Calculated properties

r²SCAN+rVV10 gives a (111)-oriented ErPbH surface (space group P4/nmm, No. 129) a specific surface energy of 1.08 J/m².

r²SCAN+U predicts that CrTiO4 (space group I41md) has a mass density of 4.55 g cm⁻³, a decomposition energy ΔE_d (compound minus competing phases) of 52 meV/atom and a total density of states (TDOS) at E_F of 0.04 per eV per atom.

G₀W₀@r²SCAN (with r²SCAN's spin-orbit coupling added) gives Ba2YTaO6 (space group I4/m) a computed G0W0+SOC direct band gap of 5.56 eV and a computed G₀W₀+SOC gap difference E_g(direct) − E_g(fundamental) of 0.04 eV.

r²SCANh predicts that Cs2CuMnCl6 (space group I4/mmm, No. 139) (remark: the magnetic order is undecided) has a magnetic moment of 0.40 μB/atom.

r2SCAN predicts that Ti2Cu3 (space group I4/mmm) has a mass density of 6.97 g cm⁻³, a decomposition energy ΔE_d (compound minus competing phases) of 40 meV/atom, a cohesive energy (E_coh) of 4.31 eV per atom and a total density of states (TDOS) at E_F of 0.53 per eV per atom.

HSE06 gives alpha-sodium hexahydroaluminate a computed energy gap of 4.00 eV.

r2SCAN predicts that BiPO4 (space group P21/m) has a K_0 of 62 GPa. When BiPO4 (monazite-type monoclinic (phase II), P21/c) is measured, the bulk modulus is 101 GPa (300 K, high-pressure powder XRD).

r²SCAN+D4 predicts that pilsenite (Bi4Te3) (space group R-3m, No. 166) has a mass density of 8.27 g cm⁻³ and a decomposition energy ΔE_d (compound minus competing phases) of -6 meV/atom. In the lab, it shows a density of 8.45 g/cm³ (pilsenite).

r2SCAN gives L12 FeNi3 (space group Pm-3m) an energy released in the reaction with solid sulfur of 0.913 eV per S atom and a first-step sulfur uptake by weight of starting material of 41.5 %.

r2SCAN gives Co2ZnSi (space group Fm-3m, No. 225) a mass density of 8.11 g cm⁻³, a decomposition energy ΔE_d (compound minus competing phases) of 31 meV/atom, a cohesive energy (E_coh) of 4.14 eV per atom and a total density of states (TDOS) at E_F of 0.30 per eV per atom.

AFQMC on cohesion (against r²SCAN) predicts that C3A (Ca3Al2O6) (space group C2/m, No. 12) has a change in cohesive energy on going from DFT to auxiliary-field QMC of -0.11 eV per atom.

r2SCAN gives Zr8Ru3Zn (space group P422) (remark: the crystal is unstable) an energy release (−ΔE) on reactive uptake of H2 of 2.49 eV per molecule.

SCAN gives Ba3Hf2O7 (space group I4/mmm, No. 139) a ΔH_f of -3.53 eV per atom.

r²SCAN+rVV10 predicts that PbIn2O5 (space group Cmcm, No. 63) has a ΔH_f of -1.51 eV per atom.

a photovoltaic cell's simulation (drift-diffusion, with HSE06's gap and AMSET on r²SCAN's bands) gives Zn5SeS4 (space group P3m1, No. 156) a monochromatic cell efficiency η at 450 nm of 48.1 %, a fill factor under 450 nm laser illumination of 78 %, a short-circuit current per unit incident power under 450 nm laser illumination of 284 mA/W and a PV cell open circuit voltage under laser light (λ = 450 nm) of 2.18 V.

r2SCAN gives a (100)-oriented MnPtSb surface (space group F-43m, No. 216) a work function of 4.60 eV.